DFT results

According to PET-OMat-S+D3(BJ) (machine-learned potential), AuPSe4 [P-1] has a volume of 27.0 Å³/atom. According to r²SCAN, Cu₃Sn [I4/mmm] has a volume of 14.0 Å³/atom. Measurements on Cu3Sn (Cmcm) find a volume of 14.29 Å³/atom (293 K, diffraction). At the HSE12 level, InGa₃AsSb₃ [R3m] shows a volume of 28.7 Å³/atom. According to PET-OMat-S (machine-learned potential), AlSbO3 [R3m] has a volume of 11.7 Å³/atom.